Computed values

B2 MnNi (space group #221) (+0.5% equibiaxial strain in (001)) was studied in r2SCAN, where its net spin moment equals 2.4 μ_B/atom. Within r2SCAN, ordered Ga₀.₂In₀.₈As₀.₂Sb₀.₈ (space group #160) (+0.5% uniaxial strain parallel to [0001]) is found to have a N(E) within ~0.2 eV of EF of 0.058 states/eV per atom, an elastic strain energy of 0.191 meV atom⁻¹ and a tension-positive uniaxial stress of 0.393 GPa. Ag₂BaGeS₄ (space group #23) was studied in HSE06, where its theoretical band gap equals 1.7 eV. Experiment gives Ag2BaGeS4 (I-42m) a band gap of 2.02 eV (powder, UV-Vis-NIR diffuse reflectance). cubic SnK₂Cl₆ (+2% equibiaxial strain in (001)) was studied in LDA, where its theoretical band gap equals 1.9 eV. Ag₄HfSc₃ (space group #123) was studied in HSE06, where its theoretical band gap equals 0.0 eV. In₅Ag₈Ni (space group #38) (-1.5% equibiaxial strain in (001)) was studied in r2SCAN, where its unit-cell edge length a equals 4.534 Å, its lattice parameter b equals 3.063 Å, its lattice parameter c equals 36.98 Å, its ρ equals 9.672 g/cm3, its mean nearest-neighbour distance equals 2.837 Å and its min. Ni–1NN distance equals 2.859 Å. Zr₂Ti₂O (space group #123) was studied in vdW-DF, where its N(E) within ~0.2 eV of EF equals 1.124 states/eV per atom. Within HSE06, AgCu₂Sn₃S₈ (space group #166) is found to have a theoretical band gap of 0.0 eV. Within PET-OMat-S (machine-learned potential), a sheet of WS2 (+0.5% biaxial strain in its plane) (remark: without LO-TO splitting) is found to have a highest-frequency Γ mode without LO–TO splitting of 423 cm-1. Within r2SCAN, Mo₂W₃Nb₃ (space group #35) (+1% uniaxial strain parallel to [100]) is found to have a volume of 17 Å3/atom. V7Rh6 (space group R-3m) was studied in PBEsol, where its net spin moment equals 0.1 μ_B/atom. Ga₄AuPt₃Sr₂ (space group #115) was studied in r2SCAN (remark: doubtful), where its N(E) within ~0.2 eV of EF equals 0.469 states/eV per atom.